Relaxed structures from a DFT study of interstitial Pt in GeTe (R3m)

They can include metastable forms and reference structures, such as a clean host or a free molecule. Learned potentials proposed many of the starting structures, and made any amorphous part.

A periodic cell (Ge25PtTe25, charge +1, net moment 1 μB), relaxed in r2SCAN+rVV10 with forces of up to 0.14 eV/Å left:
51
Lattice="0 0 -10.8076 10.4285 6.0209 -3.6025 0 -12.0418 -3.6025" pbc="T T T"
Te 8.301 -7.184 -16.559
Te 10.415 -3.591 -16.517
Ge 8.263 -4.763 -14.493
Ge 10.379 -1.183 -14.465
Ge 6.241 -8.405 -14.418
Te 10.425 -5.989 -13
Te 8.351 -2.369 -12.952
Te 4.202 -9.602 -12.91
Te 2.106 -6.035 -12.903
Te 6.339 -6.01 -12.876
Te 6.262 1.232 -12.908
Te 10.407 1.208 -12.937
Te 4.286 -2.389 -12.783
Ge 10.315 3.675 -10.97
Ge 2.058 -10.807 -10.912
Ge 2.036 -3.588 -10.851
Ge 8.319 0.018 -10.877
Ge 4.114 -7.239 -10.839
Ge 8.321 -7.203 -10.843
Ge 6.218 -3.632 -10.797
Ge 10.375 -3.582 -10.829
Ge 4.138 0.013 -10.84
Te 6.266 -8.398 -9.362
Te 2.091 -8.444 -9.337
Te 4.173 -4.81 -9.311
Te 8.37 -4.797 -9.299
Te 2.08 -1.17 -9.324
Te 6.288 -1.172 -9.321
Te 8.364 2.438 -9.331
Ge 2.042 -6.137 -7.335
Ge 6.195 -5.975 -7.272
Ge 4.183 -2.359 -7.348
Ge 6.279 1.248 -7.297
Ge 4.16 -9.573 -7.224
Ge 10.358 -5.995 -7.238
Ge 8.286 -2.371 -7.212
Ge 10.403 1.232 -7.194
Te 2.033 -3.62 -6.065
Te 4.21 0.039 -5.77
Te 2.112 -10.771 -5.711
Te 0.015 -7.207 -5.72
Te 4.163 -7.161 -5.733
Te 6.229 -3.593 -5.71
Te 8.304 0.002 -5.652
Te 10.386 3.607 -5.623
Ge 2.128 -0.779 -4.032
Ge 6.243 -1.151 -3.666
Ge 2.029 -8.428 -3.617
Ge 4.217 -4.791 -3.633
Ge 8.302 2.403 -3.636
Pt 2.162 -3.145 -3.51

A periodic cell (Ge25PtTe25, charge +2), relaxed in HSE06 with forces of up to 0.11 eV/Å left:
51
Lattice="0 0 -10.8076 10.4285 6.0209 -3.6025 0 -12.0418 -3.6025" pbc="T T T"
Ge 8.361 -4.797 -14.464
Ge 6.23 -1.296 -14.415
Te 2.108 -5.966 -13.026
Te 6.365 -6.011 -12.997
Te 0.109 -9.566 -12.948
Te 4.254 -2.428 -12.921
Te 8.451 -2.342 -12.876
Te 6.28 1.096 -12.942
Te 8.651 4.973 -12.711
Ge 4.05 -7.171 -11.019
Ge 2.005 -3.504 -10.969
Ge 6.35 -3.668 -10.907
Ge 8.345 -0.061 -10.886
Ge 4.18 -0.033 -10.903
Ge 6.3 3.615 -10.907
Ge 0.007 -7.25 -10.836
Ge 0.076 0.027 -10.787
Te 2.155 -8.345 -9.353
Te 4.278 -4.832 -9.385
Te 8.477 -4.788 -9.375
Te 0.017 -4.691 -9.41
Te 6.339 -1.243 -9.424
Te 4.256 2.441 -9.446
Te 8.423 2.468 -9.393
Te 2.212 -1.173 -9.344
Ge 8.418 -2.57 -7.366
Ge 6.263 1.042 -7.416
Ge 8.381 4.817 -7.45
Ge 0.031 -9.63 -7.296
Ge 5.868 -5.915 -7.302
Ge 0.041 -2.433 -7.258
Ge 2.01 -6.027 -7.209
Ge 4.17 -2.426 -7.235
Ge 2.144 1.22 -7.223
Te 6.247 3.59 -6.216
Te 6.394 -3.692 -5.806
Te 4.295 -0.012 -5.754
Te 8.407 0.067 -5.781
Te 0.041 -7.172 -5.718
Te 4.106 -7.181 -5.738
Te 2.212 -3.579 -5.673
Te 0.135 0.057 -5.699
Pt 7.381 4.241 -4.008
Ge 2.078 -8.44 -3.703
Ge 4.133 -4.814 -3.682
Ge 0.02 -4.739 -3.702
Ge 2.119 -1.211 -3.695
Ge 8.256 1.988 -3.699
Ge 4.183 2.396 -3.651
Te 0.108 -2.336 -2.166
Te 2.197 1.248 -2.164

A periodic cell (Ge25PtTe25), relaxed in HSE06 with forces of up to 0.13 eV/Å left:
51
Lattice="0 0 -10.8076 10.4285 6.0209 -3.6025 0 -12.0418 -3.6025" pbc="T T T"
Ge 8.377 -4.772 -14.484
Te 2.092 -5.968 -13.008
Te 6.355 -6.007 -13.007
Te 4.245 -2.414 -12.954
Te 0.09 -9.578 -12.928
Te 8.449 -2.333 -12.908
Te 6.298 1.142 -12.936
Te 8.599 4.943 -12.65
Ge 4.059 -7.168 -11.008
Ge 6.304 -3.675 -10.904
Ge 2.02 -3.56 -10.92
Ge 4.189 -0.024 -10.888
Ge 8.338 -0.047 -10.896
Ge 6.313 3.622 -10.932
Ge 0.036 -7.217 -10.847
Ge 0.021 -0.004 -10.762
Te 2.154 -8.373 -9.375
Te 4.198 -4.809 -9.429
Te 8.443 -4.81 -9.398
Te 6.328 -1.255 -9.405
Te 4.25 2.436 -9.412
Te 8.422 2.457 -9.4
Te 0.1 -4.761 -9.301
Te 2.191 -1.182 -9.324
Ge 8.378 4.817 -7.468
Ge 6.271 1.049 -7.402
Ge 0.011 -9.646 -7.287
Ge 5.947 -5.857 -7.318
Ge 8.377 -2.529 -7.317
Ge 0.071 -2.433 -7.278
Ge 2.149 1.223 -7.285
Ge 10.417 1.244 -7.303
Ge 2.047 -6.017 -7.249
Ge 4.215 -2.417 -7.246
Te 6.247 3.591 -6.2
Te 0.047 -7.19 -5.752
Te 4.27 0.001 -5.778
Te 8.386 -0.017 -5.827
Te 4.155 -7.19 -5.731
Te 2.22 -3.585 -5.706
Te 6.375 -3.583 -5.696
Te 0.139 0.058 -5.747
Pt 7.371 4.236 -3.981
Ge 2.09 -8.435 -3.685
Ge 4.143 -4.826 -3.692
Ge 2.1 -1.219 -3.686
Ge 8.344 2.028 -3.719
Ge 6.257 -1.27 -3.648
Ge 4.205 2.405 -3.622
Te 0.072 -2.354 -2.192
Te 2.175 1.236 -2.157

A periodic cell (Ge25PtTe25, charge +2), relaxed in DD-RSH-CAM with forces of up to 0.19 eV/Å left:
51
Lattice="0 0 -10.8076 10.4285 6.0209 -3.6025 0 -12.0418 -3.6025" pbc="T T T"
Ge 8.361 -4.792 -14.472
Te 2.106 -5.964 -13.016
Te 6.362 -6.009 -12.988
Te 0.108 -9.567 -12.935
Te 4.256 -2.429 -12.907
Te 8.451 -2.343 -12.863
Te 6.283 1.106 -12.923
Te 8.646 4.971 -12.692
Ge 4.05 -7.17 -11.034
Ge 2.002 -3.508 -10.986
Ge 0.007 -7.245 -10.85
Ge 6.346 -3.671 -10.923
Ge 8.343 -0.059 -10.899
Ge 4.177 -0.035 -10.918
Ge 6.299 3.614 -10.925
Ge 0.069 0.022 -10.801
Te 4.259 -4.818 -9.386
Te 8.476 -4.798 -9.367
Te 0.035 -4.698 -9.382
Te 6.339 -1.246 -9.414
Te 4.258 2.441 -9.436
Te 8.424 2.464 -9.383
Te 2.158 -8.343 -9.336
Te 2.211 -1.174 -9.331
Ge 8.375 4.814 -7.466
Ge 8.414 -2.569 -7.383
Ge 6.263 1.043 -7.431
Ge 0.03 -9.631 -7.307
Ge 5.875 -5.902 -7.309
Ge 0.045 -2.436 -7.267
Ge 2.013 -6.032 -7.222
Ge 4.175 -2.429 -7.249
Ge 2.145 1.22 -7.237
Te 6.241 3.586 -6.211
Te 6.396 -3.673 -5.778
Te 8.409 0.043 -5.782
Te 0.041 -7.17 -5.704
Te 4.117 -7.184 -5.72
Te 2.211 -3.579 -5.66
Te 4.297 -0.011 -5.736
Te 0.136 0.058 -5.684
Pt 7.395 4.249 -4.003
Ge 2.075 -8.441 -3.717
Ge 4.134 -4.817 -3.695
Ge 0.015 -4.741 -3.718
Ge 2.119 -1.211 -3.706
Ge 8.271 1.988 -3.705
Ge 4.181 2.395 -3.66
Ge 6.228 -1.291 -3.62
Te 0.099 -2.332 -2.159
Te 2.194 1.246 -2.149

A periodic cell (Ge25PtTe25), relaxed in DD-RSH-CAM with forces of up to 0.19 eV/Å left:
51
Lattice="0 0 -10.8076 10.4285 6.0209 -3.6025 0 -12.0418 -3.6025" pbc="T T T"
Ge 8.381 -4.769 -14.493
Te 2.09 -5.966 -12.995
Te 6.352 -6.006 -12.995
Te 0.089 -9.579 -12.915
Te 4.244 -2.412 -12.938
Te 8.449 -2.333 -12.896
Te 6.301 1.146 -12.921
Te 8.592 4.939 -12.631
Ge 4.059 -7.17 -11.024
Ge 0.035 -7.216 -10.865
Ge 6.303 -3.677 -10.919
Ge 2.019 -3.558 -10.938
Ge 4.188 -0.023 -10.903
Ge 8.339 -0.046 -10.909
Ge 6.31 3.62 -10.947
Ge 0.016 -0.007 -10.777
Te 2.155 -8.373 -9.36
Te 4.193 -4.807 -9.417
Te 8.445 -4.813 -9.385
Te 6.329 -1.258 -9.392
Te 4.248 2.435 -9.395
Te 8.421 2.454 -9.388
Te 0.102 -4.761 -9.286
Te 2.19 -1.183 -9.312
Ge 8.373 4.815 -7.481
Ge 6.268 1.051 -7.419
Ge 0.013 -9.647 -7.299
Ge 2.048 -6.021 -7.262
Ge 5.953 -5.849 -7.323
Ge 8.377 -2.53 -7.335
Ge 0.075 -2.432 -7.286
Ge 4.216 -2.418 -7.264
Ge 2.151 1.224 -7.301
Ge 10.415 1.244 -7.317
Te 6.237 3.585 -6.2
Te 4.271 0.002 -5.762
Te 8.384 -0.022 -5.815
Te 0.049 -7.191 -5.735
Te 4.16 -7.19 -5.715
Te 2.219 -3.585 -5.694
Te 6.376 -3.581 -5.681
Te 0.142 0.06 -5.73
Pt 7.385 4.245 -3.986
Ge 2.09 -8.436 -3.7
Ge 4.144 -4.826 -3.705
Ge 6.254 -1.267 -3.661
Ge 2.1 -1.217 -3.698
Ge 8.354 2.029 -3.723
Ge 4.201 2.403 -3.637
Te 0.071 -2.352 -2.179
Te 2.174 1.236 -2.141
